C10H23NO4 (space group P-1); r²SCAN+rVV10; Vzz(N) -0.41 ×10²¹ V/m²; asymmetry parameter η of the N EFG tensor 0.30; N quadrupolar coupling magnitude 0.200 MHz; highest ν_NQR(N) 0.165 MHz
Nb10Si6B (space group P-31m); r²SCAN (remark: metallic, and in good metals electrons carry most of the heat); B/G 1.60; longitudinal sound velocity 7.39 km s⁻¹; transverse elastic wave velocity vt 4.32 km s⁻¹; Debye-averaged speed of sound 4.79 km s⁻¹; TD 573 K; amorphous limit of the lattice thermal conductivity 1.4 W m⁻¹ K⁻¹
magnesium rhodium germanide Mg2RhGe2 (space group P4/mbm); r²SCAN; unscreened intraband plasma energy 3.66 eV; minimum unscreened plasma energy over polarizations 2.99 eV; first (lowest) plasmon energy 15.97 eV; opaque-surface solar absorptance α_sol 52 %; daylight transmittance of a 10 nm film 25 %; width of the energy range where the principal components of Re ε differ in sign 0.18 eV
κ-Zr9Mo4S; r²SCAN; volume 20.4 Å³/atom
titanium niobium gold carbide Ti2NbAuC (space group P4/mmm); r²SCAN; Nb quadrupolar coupling magnitude 181 MHz; highest ν_NQR(Nb) 30.1 MHz; Vzz(C) -0.45 ×10²¹ V/m²; asymmetry parameter η of the C EFG tensor 0.00
KClO4 (space group Pnma); r²SCAN; volume 14.9 Å³/atom [experiment: volume = 14.80 Å³/atom (120 K, diffraction)]
Sc-Co-Ga compound Sc2Co3Ga4 (space group Fmmm); r²SCAN; elastic constant C11 194 GPa; elastic constant C12 95.1 GPa; elastic constant C13 38.3 GPa; elastic constant C22 198 GPa; elastic constant C23 63.3 GPa; elastic constant C33 257 GPa
Ca6MgIn (space group I4/mmm); r²SCAN; bulk modulus B 23 GPa